DFT results

intermetallic Au6In5 in C2/m, #12, -1.5% uniaxial strain along [100] by SevenNet-l3i5 (machine-learned potential) (remark: doubtful: it relaxed to a cell whose proportions differ from the given one's by over 8%) => volume 22.1 Å³ per atom
hafnium indium oxide Hf3InO in Cmcm, #63, -3% biaxial strain in the (001) plane by MACE-MPA-0 (machine-learned potential) => volume 17.1 Å³ per atom
strontium titanium oxide Sr2Ti2O5 in P4/mmm, #123 by PBEsol => volume 12.8 Å³ per atom
zinc sulfide ZnS in P3m1, #156 by HSE06 => volume 20.0 Å³ per atom; vs experiment: ZnS (10-layer polytype, P63mc): volume 19.76 Å³/atom (diffraction)